Calculated properties

TASK gives BeZn3S2Se2 (Cmm2) (+1% biaxial strain in the (001) plane, other dimensions held) a calculated band gap of 3.7 eV.
MS-PBEl predicts that cubic InCu4Ca (F-43m) (remark: doubtful: it includes the strain energy of another functional's geometry) has an energy of formation of -0.2 eV/atom.
LDA (VWN) predicts that L1₁-ordered CuPt (+1.5% equibiaxial strain in (11-20)) has a density of states within about 0.2 eV of the Fermi level of 0.438 states/eV per atom and a mean Fermi velocity of 7.322 10⁵ m/s.
HSE06 predicts that monoclinic MgSr5SeS5 (Cm) has a calculated band gap of 3.4 eV.
rVV10 gives SbS2 (C2) a mean distance from the Sb site to its 3 nearest neighbours of 2.698 Å.
CHGNet 0.3.0 (machine-learned potential) predicts that MnCuF6 (R-3) (remark: not the ground state) has a volume of 12 Å³/atom.
GGA-PBEsol gives rhombohedral ordered Ba0.8Ca0.2Se (R-3m) (at the lattice parameters of Ba4CaTe5) (remark: without LO-TO splitting) a top optical phonon of 176 cm-1.
r²SCAN gives tetragonal Au2Na3I (P4/mmm) a density of 6.519 g/cm³, a mean distance to the nearest neighbour of 3.147 Å, a lattice constant a of 3.743 Å, a lattice constant c of 10.73 Å and a mean distance from the Na site to its 14 nearest neighbours of 3.408 Å.
rVV10 predicts that rhombohedral TlPF6 (R-3m) has a volume of 15 Å³/atom. When TlPF6 (Pa-3) is measured, the volume is 15.64 Å³/atom (diffraction).
GGA-PBEsol predicts that tetragonal ZnRh2Hf (I4/mmm) (at the lattice parameters of TaRh2Zn) has a lowest optical phonon at the zone centre (negative if imaginary) of 146.9 cm⁻¹.
RPA@r2SCAN gives tetragonal TiMo2C3 (I4/mmm) an energy of formation of -0.3 eV/atom.
r²SCAN predicts that orthorhombic Zn5HgSe6 (C222) has an energy of formation of -0.7 eV/atom.
HSE06+BSE predicts that SrSnV2O8 (P-3m1) (-4.5% biaxial strain in the (11-20) plane, other dimensions held) has a binding energy of the lowest direct exciton of 1.716 eV, an energy of the lowest bright exciton of 3.951 eV and a refractive index at 589 nm with excitons of 1.978.
PET-MAD-S 1.6 (machine-learned potential) predicts that Ta10MoW (C2/m) (-0.75% biaxial strain in the (001) plane) (remark: without LO-TO splitting) has a top optical phonon of 183 cm-1.
r²SCAN gives HfZr3B4 (Cm) a volume of 13 Å³/atom.
LDA+SOC gives cubic MgCa2Ba (Fm-3m) an energy of formation of 0.0 eV/atom.
r2SCAN+D3(BJ)+SOC gives ZrSn2 (I4/mcm) (on the lattice of NbSn2) a density of states within about 0.2 eV of the Fermi level of 0.715 states/eV per atom.
r²SCAN predicts that monoclinic In2AuAgZr8 (C2/m) (+1% equibiaxial strain in (001)) has a lowest optical phonon at the zone centre (negative if imaginary) of 61.85 cm⁻¹.
GGA-PBEsol predicts that orthorhombic GaTa (Cmcm) has a volume of 16 Å³/atom.
MACE-MPA-0 (machine-learned potential) predicts that Cd3ZnTe2S2 (Pmm2) has a volume of 29 Å³/atom.
TM gives tetragonal HfTe (I41md) a volume of 23 Å³/atom.
HSEsol predicts that cubic CdNaP (F-43m) has a calculated smallest direct gap of 0.873 eV and a hole mass (harmonic mean over directions) of 0.167 m_e.
GGA-PBEsol gives hexagonal Zn3Au2La (P6/mmm) (at the lattice parameters of LaRh2Zn3) a resistivity from phonons at 300 K (in the basal plane) of 32.10 μΩ cm, a resistivity from phonons at 300 K (along c) of 16.14 μΩ cm, an electron-phonon coupling constant λ of 0.817 and an electrons' mean free path at 300 K of 5.424 nm.
HSE06 predicts that L12-ordered CuAu3 (+2% equibiaxial strain in (110)) has a lowest optical phonon at the zone centre (negative if imaginary) of 74.51 cm⁻¹.
HSE06 predicts that ullmannite-type BiIrTe (remark: doubtful: it includes the strain energy of another functional's geometry) has an energy of formation of -0.4 eV/atom.
LDA gives cubic OsSr2H6 (Fm-3m) a static permittivity of 10.
r²SCAN gives tetragonal La2Mg (P4/mmm) a calculated band gap of 0.0 eV.
GGA-PBEsol predicts that orthorhombic Ir3PtGe2Si2 (Amm2) (remark: without LO-TO splitting) has a top optical phonon of 370 cm-1.
DD-PBE0 predicts that NiAs-type BaO (P63/mmc) has a calculated band gap of 4.5 eV. When BaO (Fm-3m) is measured, the band gap is 3.9 eV.
HSE06 gives orthorhombic SnAu2GeTe4 (Fmm2) a density of states within about 0.2 eV of the Fermi level of 0.052 states/eV per atom.
PET-OMat-S (machine-learned potential) predicts that monoclinic SnPbSTe (P2/m) has a shear modulus (Hill average) of 21.10 GPa, a Young's modulus (Hill average) of 55.10 GPa, a highest zone-centre vibration of the computed cell of 171.9 cm⁻¹, a Poisson's ratio (Hill average) of 0.306, a longitudinal speed of sound in a polycrystal of 3.346 km/s and a transverse speed of sound in a polycrystal of 1.770 km/s.
HSE03 predicts that monoclinic Sn2MoHfS8 (C2/m) (at p = 2 GPa) has a calculated band gap of 0.0 eV.